compound  symmetry  system  experimental value  functional  volume [Å³/atom]
BiSbTe4  No. 187  -  -  PBE+D3(BJ)  31
CaPd5  No. 191  -  volume 16.15 Å³/atom (diffraction)  RPBE  19
Pb2ZrTiO6  I4/m  -  -  DFT (PBEsol)  13
Ti7NiSi8  No. 8  -0.8% biaxial strain parallel to (100)  -  DFT (PBE)  15
ordered In0.75Ga0.25Te  No. 97  -1.6% uniaxial deformation along [001]  -  DFT (PBEsol)  29
Sc2ReO5  P4/n  -  -  r²SCAN+D3(BJ)  11
Ga2TeSe  R3m  -2.25% biaxial strain in the (0001) plane  -  r²SCAN+D3(BJ)  27
MnFe3  No. 123  -  -  DFT (PBEsol)  11